Computed values

Compound, Space group, System, Functional, "Calculated direct gap Eg,dir [eV]", experiment
monoclinic In2PAs, "Pm, #6", -, r2SCAN0, 1.762, -
γ-In2S3, -, -1% biaxial strain in the (0001) plane, HSE06@PBE, 1.851, "unstrained In2S3 (β, I41/amd): smallest direct gap 2.03 eV (300 K, optical)"
Mg4ZrSnO8, F-43m, -, WC, 2.590, -
rhombohedral NaBiTe2, "R3m, #160", on the lattice of CuBiTe2, GGA-PBE, 1.103, -
orthorhombic GeSnO4, "Cmmm, #65", "+3% uniaxial strain along [010], other dimensions held", DFT-LDA, 0.699, -
trigonal LaAlO3, "P3m1, #156", -, HSE06 hybrid DFT, 3.885, "LaAlO3 (R-3c): band gap 5.6 eV (single crystal, optical measurement)"
orthorhombic SrSc2HfO6, "Imm2, #44", "+1.5% biaxial strain in the (001) plane, other dimensions held", GGA-PBEsol, 3.841, -
Mg2CdZnS4, P4mm, -, r2SCAN meta-GGA, 1.929, -
rhombohedral SbI3, R-3, +0.5% biaxial strain in the (0001) plane, HSE06@PBE, 2.571, unstrained SbI3 (R-3): band gap 2.3 eV
monoclinic LaAgSTe, "P2_1/c, #14", +0.8% biaxial strain in the (010) plane, GGA-PBE, 0.720, -
GaSBr, -, sheet, vdW-DF-cx, 1.533, -
cubic Rb2NiF6, "Fm-3m, #225", -, HSE06 hybrid DFT, 4.242, -